Benchmark for NdRh3B (Pm-3m)

### Net moment
| source | value | notes |
|---|---|---|
| WC | 0.499 μB/atom | calculated |
| DFT-PBEsol | 0.501 μB/atom | calculated |
| measured | 0.46 μB | saturation moment per atom, polycrystal, magnetization at 2 K in 120 kOe |

### Volume
| source | value | notes |
|---|---|---|
| DFT-r2SCAN | 15.13 Å³/atom | calculated |
| CHGNet 0.3.0 (machine-learned potential) | 15.51 Å³/atom | calculated |
| DFT-PBEsol | 14.63 Å³/atom | calculated |
| measured | 14.92 Å³/atom | diffraction |

### Lattice constant a
| source | value | notes |
|---|---|---|
| DFT-PBEsol | 4.183 Å | calculated |
| measured | 4.21 Å | diffraction |
| measured | 4.214 Å | polycrystal, powder X-ray diffraction |
| measured | 4.206 Å | cubic perovskite, powder XRD |